r2SCAN meta-GGA gives a free-standing 2D crystal of PbHgSe2 (strained +1.5% along both in-plane axes) a hole mass (harmonic mean over directions) of 1.019 m_e, an energy relative to the unstrained cell of 3.536 meV/atom and a mean in-plane stress, positive in tension of 0.957 N/m.

HSE06@PBE predicts that indium sesquioxide [C2/m] has a theoretical band gap of 2.45 eV. Experimentally, In2O3 (bixbyite, Ia-3) has a band gap of 2.9 eV (direct).

r2SCAN+rVV10 predicts that YLuSi2O7 [C2/m] (-1.5% biaxial (100) strain at constant perpendicular cell length) has an electron effective mass of 0.51 m_e.

DFT (PBE) predicts that IrPtGe2 [Pmc21] (-1.2% biaxial strain in the (010) plane) has a density of states within about 0.2 eV of the Fermi level of 0.162 states/eV per atom, an energy relative to the unstrained cell of 4.286 meV/atom and a mean in-plane stress, positive in tension of -3.443 GPa.

HSE06@PBE predicts that ordered GeS0.2Te0.8 [Cm] (under biaxial strain of -1.2% in the (001) plane) has a theoretical band gap of 0.76 eV.

PBEsol+U gives Cs2AuCuO4 [Amm2] a hole mass (harmonic mean over directions) of 1.959 m_e.

DFT (PBEsol) predicts that Ga2AlAs3 [I-4m2] has a bulk modulus of 70 GPa.

DFT-LDA gives m-zirconium oxide (under biaxial strain of +1.5% in the (001) plane) (remark: doubtful) an electron effective mass of 1.44 m_e.

PBEsol0 gives BaPbSn2S4 [C2/m] a theoretical band gap of 1.86 eV.

r2SCAN+rVV10 gives ZrMo5N6 [C2/m] a volume of 10.4 Å³/atom.

Tersoff (force field) gives ordered Ge0.625Si0.375 [Pmm2] (ε_[100] = +1.5%, uniaxial) an energy relative to the unstrained cell of 2.204 meV/atom and a uniaxial stress, positive in tension of 2.178 GPa.

DFT (PBEsol) gives HgBa2CuO4 [P4/mmm] (+1.5% [100] uniaxial strain, lateral dimensions fixed) a mean distance to the nearest neighbour of 2.143 Å, a shortest distance from Ba to its first shell of neighbours of 2.698 Å and a longest distance from Ba to its first shell of neighbours of 2.905 Å.

rVV10 predicts that SrSnO2 [Cmc21] (remark: without LO-TO splitting) has a highest zone-center phonon of 520 cm-1.

GFN1-xTB (tight binding) gives ordered Si0.625Ge0.375 [P-43m] (ε_[110] = -1.5%, uniaxial) a theoretical band gap of 0.15 eV.

revPBE predicts that vanadium disulfide [Pa-3] (+2% biaxial (001) strain at constant perpendicular cell length) has a magnetic moment of 0.51 μB/atom.

DFT (PBE) predicts that CdHg3S2Se2 [P3m1] (pressurized to 8 GPa) has a volume of 25.1 Å³/atom.

DFT (PBE) predicts that spinel CdCr2Se4 [Fd-3m] has a lattice constant a of 10.87 Å, a density of 5.511 g/cm³, a mean distance to the nearest neighbour of 2.571 Å, a shortest distance from Se to its first shell of neighbours of 2.558 Å and a longest distance from Se to its first shell of neighbours of 2.648 Å. As measured, CdCr2Se4 (Fd-3m) has a = 10.755 Å (spinel) and a density of 5.68 g/cm³ (spinel).

PBE+D3(BJ) predicts that Lu2Bi2AsCl [P3m1] (on the lattice of Y2Bi2AsCl) has a density of states within about 0.4 eV of the Fermi level of 0.642 states/eV per atom.

DFT (PBEsol) predicts that YbSi [Cmcm] (under biaxial strain of +3% in the (100) plane) (remark: doubtful) has a mean Fermi velocity of 1.176 10⁵ m/s.

PET-OMat-S (machine-learned potential) predicts that 19H-silicon carbide has a volume of 10.5 Å³/atom. As measured, SiC (P3m1) has a volume of 10.34 Å³/atom (diffraction).

DFT (PBE) predicts that ordered AlAs0.75P0.25 [P-43m] has a theoretical band gap of 1.38 eV.

DFT-LDA gives wurtzite gallium(III) arsenide [P63mc] an elastic constant C33 of 164.9 GPa, an elastic constant C44 of 36.61 GPa, a Poisson's ratio (Hill average) of 0.246, a Vickers hardness (empirical estimate) of 6.840 GPa, a longitudinal speed of sound in a polycrystal of 4.963 km/s and a transverse speed of sound in a polycrystal of 2.879 km/s. Measurements on GaAs (F-43m) find a Poisson's ratio of 0.24, a Vickers hardness of 6.8 GPa (load 0.5 N, 295 K) and a transverse speed of sound of 3.35 km/s (single crystal, 300 K, piezoelectrically active shear mode). Measurements on GaAs (cubic, F-43m) find a longitudinal speed of sound of 5.2 km/s.

DFT (PBE) gives SrPbSn2O6 [P4/mmm] (remark: doubtful: it includes the strain energy of another functional's geometry) a formation energy of -1.75 eV/atom.

MACE-MPA-0 (machine-learned potential) gives ZrTaSi4 [P2] (remark: without LO-TO splitting) a highest zone-center phonon of 366 cm-1.

PBE+D2 predicts that Ti4C3N [Pm-3m] (ε_[001] = +1.5%, uniaxial) has a density of states within about 0.2 eV of the Fermi level of 0.227 states/eV per atom, an energy relative to the unstrained cell of 3.148 meV/atom and a uniaxial stress, positive in tension of 6.789 GPa.

DFT (PBE) predicts that pyrite-type MgTe2 [Pa-3] (-1.5% biaxial strain in the (111) plane) has a lattice constant a of 7.059 Å, a density of 5.281 g/cm³, a mean distance to the nearest neighbour of 2.837 Å, a shortest distance from Te to its first shell of neighbours of 2.783 Å, a longest distance from Te to its first shell of neighbours of 2.960 Å and a strain normal to the (111) plane of 0.990 %. When unstrained MgTe2 (Pa-3) is measured, a = 7.025 Å (diffraction).

DFT (PBEsol) predicts that ordered Sn0.5Si0.5O2 [C2] (under biaxial strain of +1.2% in the (010) plane) has an electron effective mass of 0.64 m_e.

WC gives rubidium cadmium trifluoride [Pm-3m] (under biaxial strain of -1.5% in the (110) plane) a volume of 16.9 Å³/atom.

revPBE+D3(BJ) predicts that CuMgSe2 [P-6m2] has a density of states within about 0.4 eV of the Fermi level of 0.459 states/eV per atom.

SevenNet-0+D3(BJ) (machine-learned potential) gives BiLaO3 [Pmm2] (remark: without LO-TO splitting) a highest zone-center phonon of 472 cm-1.

MACE-MPA-0 (machine-learned potential) gives Pt3Zn3Sn2 [Pmm2] (ε_[100] = -1%, uniaxial) a volume of 17.1 Å³/atom.

r2SCAN meta-GGA gives LuAuSSe [I41md] a density of 8.883 g/cm³, a mean distance to the nearest neighbour of 2.696 Å, a lattice constant a of 5.391 Å, a lattice constant c of 12.43 Å and a mean distance from the Au site to its 5 nearest neighbours of 2.837 Å.